crystal & symmetry & system & theory & remark & ω$_{max}$(Γ) [1/cm] & measured \\
\hline
SiGe & P-6m2, No. 187 & - & DFT-PBEsol & without LO-TO splitting & 462 & Si0.5Ge0.5 (diamond-type random alloy, Fd-3m): highest zone-centre phonon = 490 cm⁻¹ (film, 300 K, Raman scattering) \\
Zr$_6$AlSb & C2/m, No. 12 & - & SevenNet-l3i5 (machine-learned potential) & without LO-TO splitting & 242 & - \\
WO3 & Pm-3m & +2.4% uniaxial strain along [111], other dimensions held & MACE-MPA-0 (machine-learned potential) & without LO-TO splitting & 557 & - \\
Sr$_2$ZrTiO$_6$ & Amm2, No. 38 & - & MACE-MPA-0 (machine-learned potential) & without LO-TO splitting & 770 & - \\